Simulation summary

r²SCAN run on orthorhombic Ba4Sc2Fe2O9 in Fmmm finished: magnetic moment = 0.00 μ_B/atom
PBE run on cubic Fe4C in Pm-3m, ferromagnetic finished: calculated electronic band gap = 0.00 eV
BLYP+D3(BJ) run on monoclinic KLaSiS4 in P2_1/m finished: hole conductivity effective mass (directional harmonic mean) = 0.727 m_0
SevenNet-l3i5+D3(BJ) (machine-learned potential) run on HgZnTe2 in R3m finished: volume per atom = 31.5 Å³ per atom
PBE run on tetragonal BST50 in P4/mmm, [110] axis strained by +2%, remaining dimensions unchanged (remark: doubtful) finished: hole conductivity effective mass (directional harmonic mean) = 1.210 m_0
PET-OMat-S (machine-learned potential) run on tetragonal CaMnAsBi in I4/mmm finished: volume per atom = 24.6 Å³ per atom
PBEsol run on orthorhombic Mg2Zn3O5 in Imm2, under biaxial strain of +1% in the (010) plane finished: CBM effective mass = 0.23 m_0
PBE run on baddeleyite-type titanium dioxide in P2_1/c finished: ΔH_f = -3.01 eV/atom [measured: TiO2 (phase not stated): formation enthalpy -944.7 kJ/mol (298 K)]
LDA run on tetragonal CaEuTi2O6 in I-42m finished: magnetic moment = 0.68 μ_B/atom
PBE run on cubic Mn6Os7Ga16 in Fm-3m finished: volume per atom = 15.2 Å³ per atom
PBE run on ZrGeN2 in P4/mmm finished: volume per atom = 12.2 Å³ per atom
r²SCAN run on rhombohedral Fe4Co3 in R3 (remark: doubtful: it includes the strain energy of another functional's geometry) finished: ΔH_f = 0.03 eV/atom
PBEsol run on Sb4SSe5, nanosheet (remark: doubtful) finished: hole conductivity effective mass (directional harmonic mean) = 0.747 m_0
revPBE+D3 run on tetragonal indium monosulfide in I4/mcm, ε_[110] = -0.75%, uniaxial finished: volume per atom = 26.1 Å³ per atom [measured: unstrained InS (Pnnm): volume 23.29 Å³/atom (diffraction)]
MACE-MPA-0 (machine-learned potential) run on cubic MnCo in Pm-3m finished: Voigt–Reuss–Hill shear modulus = 105.5 GPa, VRH-averaged elastic modulus E = 264.6 GPa, elastic stiffness coefficient c11 = 271.8 GPa, elastic stiffness coefficient c12 = 133.4 GPa, elastic stiffness coefficient c44 = 139.9 GPa, Poisson's ratio (Voigt–Reuss–Hill average) = 0.254
PBE run on cubic titanium orthosilicate in F-43m finished: Voigt–Reuss–Hill shear modulus = 25.74 GPa, VRH-averaged elastic modulus E = 71.70 GPa, Poisson's ratio (Voigt–Reuss–Hill average) = 0.393, v_L (polycrystal) = 8.870 km/s, polycrystalline shear wave velocity = 3.731 km/s
PET-MAD-S 1.6 (machine-learned potential) run on trigonal Ga2AlSb3 in P3m1, under biaxial strain of +1% in the (10-10) plane finished: strain energy E_s = 2.033 meV/atom, average in-plane stress (tensile positive) = 1.075 GPa
PBE run on trigonal diniobium carbide in P-3m1, under biaxial strain of +0.8% in the (0001) plane finished: frequency of the lowest Γ-point optical mode (negative values denote imaginary frequencies) = 146.1 cm-1
PET-OMAD-S (machine-learned potential) run on 2H-copper gallium oxide in P6_3/mmc, under biaxial strain of -0.5% in the (0001) plane (remark: without LO-TO splitting) finished: ω_max(Γ) = 746 cm-1 [measured: unstrained CuGaO2 (rhombohedral delafossite, R-3m): highest zone-centre phonon 729 cm⁻¹ (Raman spectroscopy)]
PBE run on SnSi4C5 in P3m1, -2% uniaxial strain along [1-100] finished: calculated electronic band gap = 0.45 eV
HSE06 run on trigonal InAlAsSb in P3m1, with the lattice vectors of InAlPSb finished: calculated electronic band gap = 0.89 eV
r²SCAN run on orthorhombic ZrTiTa2Si2 in Amm2, 6 GPa finished: a-axis lattice constant = 4.425 Å, b = 3.628 Å, lattice parameter c = 12.18 Å, crystal density = 9.465 g/cm3, average distance from each atom to its closest neighbor = 2.583 Å
r²SCAN+D4 run on monoclinic bismuth monoselenide in P2_1/c (remark: doubtful: it includes the strain energy of another functional's geometry) finished: ΔH_f = -0.21 eV/atom [measured: BiSe (P-3m1): formation enthalpy -44 kJ/mol (298.15 K, solution calorimetry)]
PET-MAD-S 1.6 (machine-learned potential) run on ZrHf3Si4 in Pm finished: Voigt–Reuss–Hill shear modulus = 89.96 GPa, VRH-averaged elastic modulus E = 221.4 GPa